How well do first-principles methods describe γ-Na2BeF4 (Pnma)?

Density. In the lab it is 2.47 g/cm³ (orthorhombic, 298 K), 2.475 g/cm³ (orthorhombic S1_2) and 2.48 g/cm³ (γ (orthorhombic)). Calculations give 2.53 g/cm³ with r²SCAN, 2.58 g/cm³ with r2SCAN+rVV10 and 2.58 g/cm³ with r2SCAN0.

Volume. Experiment gives 12.49 Å³/atom (diffraction). Calculations give 12.05 Å³/atom with r2SCAN+rVV10, 12.06 Å³/atom with r2SCAN0 and 12.26 Å³/atom with r²SCAN.